Crystal	Space group	Theory	Theoretical lowest direct band-gap energy E_dir [eV]	experimental value
lanthanum lead niobium oxide LaPb2NbO6	Amm2	DFT-PBEsol	2.855	-
antiferrodistortive SrTiO3	-	DFT-PBE	1.928	band gap = 3.26 eV (perovskite, single crystal, 3 K, optical absorption)